body-centered cubic elemental tantalum
functional: r²SCAN+D3
bulk modulus K: 209 GPa
experiment: bulk modulus = 192 GPa (bcc, Vinet fit, Ar pressure medium, high-pressure XRD)

HgIn2Te4 (I-42m, no. 121)
functional: rVV10
bulk modulus K: 28 GPa
experiment: bulk modulus = 29.9 GPa (defect stannite, single crystal, 77 K or room temperature, ultrasonic pulse superposition)

Ni2SiO4 (Fd-3m)
functional: BLYP
bulk modulus K: 183 GPa
experiment: bulk modulus = 226 GPa (spinel, single crystal, 298 K, adiabatic)

delta-molybdenum mononitride (P6_3mc, no. 186)
functional: AM05
bulk modulus K: 370 GPa
experiment: bulk modulus = 345 GPa (powder, synchrotron X-ray diffraction in a diamond anvil cell)

hcp yttrium (P6_3/mmc, no. 194)
functional: optB86b-vdW
bulk modulus K: 43 GPa
experiment: bulk modulus = 40 GPa (hcp, equation of state fit)

wulfenite (lead molybdenum oxide)
functional: PBEsol, Reuss's bound at 300 K, on the crystal relaxed again in that
bulk modulus K: 69 GPa
experiment: bulk modulus = 64 GPa (scheelite, 298 K, isothermal, K' fixed at 4, high-pressure X-ray diffraction)

PdCrO2 (R-3m, no. 166)
functional: optB86b-vdW, Reuss's bound, as under hydrostatic pressure
bulk modulus K: 160 GPa

PbBi2S4 (Pnma)
functional: PBEsol
bulk modulus K: 52 GPa
experiment: bulk modulus = 51 GPa (galenobismutite, single crystal, third-order Birch-Murnaghan fit to 20.9 GPa, X-ray diffraction under pressure)